Calculated properties

Q: What does PET-OMAD-S (machine-learned potential) give for SbVTe4 [Pmn21]?
A: The volume is 26.9 Å³ per atom.

Q: What does PBE give for a neutral V_N center (next to 3 Nb and 3 W) in Nb2WCN2 [#156] (relative to the pure elements, supercell of 24 atoms)?
A: The formation energy is 4.02 eV.

Q: What does HSE06@PBE give for a freestanding sheet of WMoTeSe3?
A: The calculated band gap is 1.88 eV.

Q: What does PBE+D3(BJ) give for MoVS2Se2 [P3m1]?
A: The lattice constant a is 3.213 Å and the lattice constant c is 12.20 Å.

Task: estimate the PBEsol result for Ni3RuGeSi [Pmn21].
Answer: mean distance from Ru to its 13 nearest neighbours 2.622 Å

Q: What does PBE give for the (11-20) surface of Cd2SeTe [R3m] (4.5 Å film)?
A: The electron affinity is 3.57 eV.

Task: estimate the SevenNet-0 (machine-learned potential) result for Li2BaSrF6 [#123].
Answer: elastic constant C44 36.39 GPa

Task: estimate the MACE-MPA-0 (machine-learned potential) result for ordered GaAs0.2Sb0.8 [#82].
Answer: formation energy -0.19 eV per atom

Task: estimate the r2SCAN+D3(BJ) result for a neutral V_Cl center in Ca3AsCl3 [#221] (relative to the pure elements, supercell of 28 atoms) (remark: doubtful: it includes the strain energy of another functional's geometry).
Answer: formation energy 5.10 eV

Q: What does PBEsol give for a neutral V_Zr center in ZrTa5C6 [#164] (48-atom host supercell) (remark: doubtful)?
A: The density of states within about 0.4 eV of the Fermi level is 0.270 states/eV per atom.

Q: What does PBEsol give for a neutral F_i center in germanium-I (32-atom host supercell)?
A: The largest shift of a host atom is 0.038 Å.

Task: estimate the LDA result for CuAsN2 [I-42d] (remark: doubtful).
Answer: formation energy 0.19 eV per atom

Task: estimate the PBEsol result for a neutral V_Zr center in a sheet of ZrTaS4 (36-atom host supercell).
Answer: height between the outermost atoms 3.024 Å, mean outward shift of the defect site's first shell of neighbours -0.015 Å and largest shift of a host atom 0.129 Å

Task: estimate the SevenNet-l3i5 (machine-learned potential) result for Si substituting for Ga in A15 Nb3Ga [Pm-3n] (1 in 8).
Answer: substitution energy -0.76 eV

Task: estimate the vdW-DF result for a P_O center (5-fold site) in RbLaTiO4 [#107] (substitution level 1/20) (remark: doubtful: it includes the strain energy of another functional's geometry).
Answer: substitution energy 6.59 eV

Task: estimate the PBEsol result for an ordered In0.5Al0.5Sb(11-20) slab [#160] (6.7-Å-thick slab).
Answer: surface energy 0.54 J/m²

Q: What does PBEsol give for an ordered HgS0.8Se0.2(100) slab [#119] (8.4-Å-thick slab)?
A: The ionization potential is 5.44 eV.

Q: What does PBEsol give for a neutral V_Si center (site 4 of 5) in ordered Si0.5Ge0.5 [#44] (supercell of 30 atoms, under germanium-rich conditions)?
A: The formation energy is 3.07 eV.

Task: estimate the MACE-MPA-0 (machine-learned potential) result for a scandium aluminate(11-20) slab [#161] (10.2-Å-thick slab).
Answer: surface energy 1.42 J/m²

Task: estimate the PBEsol result for PtAu [#123] (remark: doubtful: it includes the strain energy of another functional's geometry).
Answer: energy of mixing from Pt and Au in the Fm-3m structure 77.75 meV/atom

Task: estimate the PBEsol result for a Ru_In center (site 3 of 4) in In2AlP2Sb [#156] (substitution level 1/12) (remark: doubtful: the moment doesn't fit the electron count, so bands are partly filled on this k-mesh).
Answer: net spin moment of the cell 0.628 μB and largest spin moment on one atom 0.230 μB

Task: estimate the optB86b-vdW+U result for a neutral Ti-on-Ca antisite in cubic CaTiO3 [Pm-3m] (40-atom cell).
Answer: largest spin moment on one atom 1.712 μB

Task: estimate the PBE result for a Se_P center (4-fold site) in InBP2 [#160] (substitution level 1/14) (remark: doubtful).
Answer: density of states within about 0.4 eV of the Fermi level 0.166 states/eV per atom

Q: What does PBEsol give for beta-silicon nitride (remark: doubtful: it includes the strain energy of another functional's geometry)?
A: The formation energy is -1.26 eV per atom.
Experiment gives it a formation enthalpy of -828 kJ/mol (powder, 298.15 K, fluorine combustion calorimetry).